In3GaP3Sb (space group Pmm2, orthorhombic) by r2SCAN meta-GGA (remark: doubtful: the gap is so narrow that the bands may be inverted) → mh* (harmonic average over directions) 0.345 m0
Ta4SiC2Sb (space group P-6m2, hexagonal) by DFT-LDA → cell volume per atom 14 Å3/atom
Pd9CdIn2 intermetallic (space group P-3m1, trigonal) by r2SCAN meta-GGA → softest optical mode frequency at q = 0 (negative if unstable) 69.12 1/cm
Cs3AgO (cesium silver oxide) (space group P6_3/mmc, hexagonal) by r²SCAN+D4 → direction-averaged optical dielectric constant 4.827, orientationally averaged refractive index in the long-wavelength limit 2.197
Mg3Hg2Se5 (space group I-4m2) by vdW-DF-cx → mh* (harmonic average over directions) 0.284 m0
Mn2Co4Al3In3 intermetallic (space group I4/mmm, tetragonal) by DFT (PBEsol) (remark: doubtful: two programs disagree under PBEsol) → net magnetic moment μ 0.4 μB per atom
cubic KBH4 (space group F-43m, cubic) by TPSS → calculated minimum direct energy gap 7.011 eV
AlGa2P2Sb (space group Cm, monoclinic) by DFT-LDA → enthalpy of formation -0.4 eV atom⁻¹
CuGeP2 (space group I-42d, tetragonal) by WC → cell volume per atom 19 Å3/atom
GaAlP2 (gallium aluminum phosphide) (space group P3m1, trigonal), ε_[11-20] = +1%, uniaxial by PBEsol on HSE06 bands+SOC → directionally averaged electron mobility at 300 K 468.7 cm² V⁻¹ s⁻¹, μe along the stress axis at 300 K 703.6 cm² V⁻¹ s⁻¹, mean transverse electron mobility (⊥ to the loading axis, 300 K) 351.2 cm² V⁻¹ s⁻¹, orientation-averaged mobility of holes at 300 K 233.4 cm² V⁻¹ s⁻¹, average hole mobility perpendicular to the stress at 300 K 282.1 cm² V⁻¹ s⁻¹
Bi2S2Te (space group C2/m, monoclinic), ε_[100] = -0.75%, uniaxial by DFT (PBEsol) → calculated bandgap 1.1 eV
OsAgO4 (osmium silver oxide) (space group I-4, tetragonal) by OFR2 (remark: doubtful: it includes the strain energy of another functional's geometry) → enthalpy of formation -0.6 eV atom⁻¹
VZr2CN2 (space group Imm2, orthorhombic) by PBEsol+DMFT → calculated bandgap 0.0 eV
HfW2SiC4 (space group P3m1, trigonal) by HSE06 hybrid DFT → cell volume per atom 13 Å3/atom
GePb2Si2C4Sn (space group P1, triclinic), ε_[001] = +0.5%, uniaxial by PET-MAD-S 1.6 (machine-learned potential) → strain energy per atom 0.248 meV/atom, uniaxial stress σ (positive in tension) 0.969 GPa
Li2CaGeSe2S2 (space group Fmm2) by AM05 → CBM effective mass 0.41 m0
ilmenite-type MgGeO3 (space group R-3, rhombohedral), ε_[0001] = +1%, uniaxial by r2SCAN meta-GGA (remark: without LO-TO splitting) → highest phonon wavenumber at q = 0 (without LO–TO splitting) 708 1/cm; vs measured: unstrained MgGeO3 (R-3): highest zone-centre phonon 719 cm⁻¹ (powder, 293 K, Raman spectroscopy)
WNi2Al intermetallic (space group P6_3/mmc, hexagonal) by SevenNet-0 (machine-learned potential) → modulus of rigidity (Hill average) 43.17 GPa, aggregate Young's modulus Y (VRH) 120.5 GPa, C11 247.8 GPa, C12 191.0 GPa, C13 137.3 GPa, C33 311.7 GPa
SrHOI (space group P6_3mc, hexagonal) by r²SCAN+D3(BJ) → mh* (harmonic average over directions) 0.873 m0
K2CaIBr3 (space group Cm, monoclinic), +3% [010] uniaxial strain, lateral dimensions fixed by MS0 → strain energy per atom 3.264 meV/atom, uniaxial stress σ (positive in tension) 1.048 GPa
Ca2TiO4 (calcium titanium oxide) (space group I4/mmm, tetragonal) by MACE-MPA-0 (machine-learned potential) → cell volume per atom 13 Å3/atom
Nb3Cu intermetallic (space group Pm-3n, cubic) by PET-OMAD-S (machine-learned potential) → cell volume per atom 16 Å3/atom
Au5ZnAl2 (space group Cmmm) by DFT (PBEsol) → K0 151 GPa
BN (space group P-6m2, hexagonal), at a pressure of 4.5 GPa by rev-vdW-DF2 (remark: without LO-TO splitting) → highest phonon wavenumber at q = 0 (without LO–TO splitting) 1374 1/cm; vs measured: BN (hexagonal layered (h-BN), P63/mmc) at ambient pressure: highest zone-centre phonon 1365 cm⁻¹ (powder, Raman spectroscopy)
TiSSe (space group Pmn2_1, orthorhombic) by mTASK → calculated bandgap 0.2 eV
P2S (space group P2_1/m, monoclinic) by r²SCAN+rVV10 → cell volume per atom 20 Å3/atom
VSi2 (vanadium silicide) (space group Fddd, orthorhombic) by mBEEF → DOS within ~0.2 eV of EF 0.426 states/eV per atom, ΔE relative to P6422 25.02 meV/atom
BaO3 (barium oxide) (space group Aea2, orthorhombic), at a pressure of 2.5 GPa by DFT (PBEsol) → softest optical mode frequency at q = 0 (negative if unstable) 35.33 1/cm, direction-averaged optical dielectric constant 3.334, orientationally averaged refractive index in the long-wavelength limit 1.826
CdSnZn2Te4 (cadmium tin zinc telluride) (space group I-4, tetragonal) by r²SCAN-L → calculated bandgap 0.6 eV
CsAlSeS (space group Ama2), +1% uniaxial strain along [001] by HSE06 hybrid DFT → calculated minimum direct energy gap 3.952 eV
Na2SrSiO4 (space group I-42m, tetragonal) by SOGGA11 (remark: doubtful: it relaxed to a cell whose proportions differ from the given one's by over 8%) → softest optical mode frequency at q = 0 (negative if unstable) 71.79 1/cm
V2Ir3Si (space group P4/mmm) by LAK → enthalpy of formation -0.6 eV atom⁻¹